[rev-vdW-DF2] Pb₆S₃SeTe₂ (C2/m, #12) (remark: doubtful): hole mass (harmonic mean over directions) = 0.126 m_e
[r²SCAN] Cd₂SeTe (P3m1, #156): lattice constant a = 4.491 Å, lattice constant c = 21.98 Å, density = 5.597 g/cm³, mean distance to the nearest neighbour = 2.714 Å, shortest distance from Cd to another atom = 2.655 Å
[PET-OMAD-S (machine-learned potential)] Mg₂PtCd (P6₃/mmc, #194): shear modulus (Hill average) = 19.58 GPa, Young's modulus (Hill average) = 54.31 GPa, elastic constant C11 = 125.4 GPa, elastic constant C12 = 103.2 GPa, elastic constant C13 = 36.15 GPa, elastic constant C33 = 130.4 GPa
[PBEsol] Au₂NiIn (Pmmm, #47): volume = 16 Å³ per atom
[r²SCAN] Al₅YN₆ (P4/mmm, #123): mean electron effective mass = 0.23 electron masses
[PBE] NaLiSc2Se4 (P4/mmm): formation energy = -1.4 eV per atom
[PBEsol] In₂Ga₂SeTe₃ (Pmm2, #25): longest distance from Ga to its first shell of neighbours = 2.996 Å
[PBEsol] purple plague (AuAl2) (Fm-3m): volume = 18 Å³ per atom [measured: volume = 18.00 Å³/atom (diffraction)]